| Compound | Space group | expt. | Theory | Remark | Result |
|---|---|---|---|---|---|
| zinc(II) bromide (ZnBr2) | I4_1/acd | a = 11.389, c = 21.773 Å (diffraction) | HSEsol | - | lattice constant a 11.985 Å; c-axis length 21.205 Å |
| cubic perovskite caesium lead chloride | - | bulk modulus = 20.5 GPa (cubic perovskite, 323 K, adiabatic, from single-crystal constants, pulse ultrasonic elastic constants) | vdW-DF2 | - | bulk modulus 22 GPa |
| HoMnO3 | P63cm | - | r2SCAN+U | - | bulk modulus 172 GPa |
| α-ditantalum carbide | - | formation enthalpy = -210 kJ/mol (298.15 K) | revTPSS | - | enthalpy of formation -0.7 eV atom⁻¹ |
| rock-salt columbium carbide | Fm-3m | - | r2SCAN+rVV10 | the same as without the splitting, since it is a metal in r²SCAN+rVV10 | highest Γ-point phonon frequency including LO-TO splitting 519 cm⁻¹ |
| InBr | Cmcm | a = 4.46, b = 12.39, c = 4.73 Å (diffraction, on the paper's own axes) | DFT-LDA | - | lattice constant a 4.396 Å; unit-cell edge length b 11.812 Å; c-axis length 4.407 Å |
| chalcopyrite copper gallium ditelluride | I-42d | formation enthalpy = -168.2 kJ/mol | revPBE+D3 | - | enthalpy of formation -0.1 eV atom⁻¹ |
| L12 Mn3Ir | - | - | LAK | in its own antiferromagnetic order | magnetic moment per atom 0.0 μ_B/atom |